Calculated properties

monoclinic Sr$_{2}$Bi$_{2}$O$_{2}$Se$_{3}$ (C2/m), at 6 GPa by HSE06 -> calculated minimum direct band gap 1.668 eV
monoclinic PbSnO$_{3}$ (C2/m), +1.5% biaxial strain in the (001) plane by LAK -> calculated minimum direct band gap 2.783 eV [expt.: unstrained PbSnO3 (Fd-3m): band gap = 2.8 eV (powder, UV-vis diffuse reflectance)]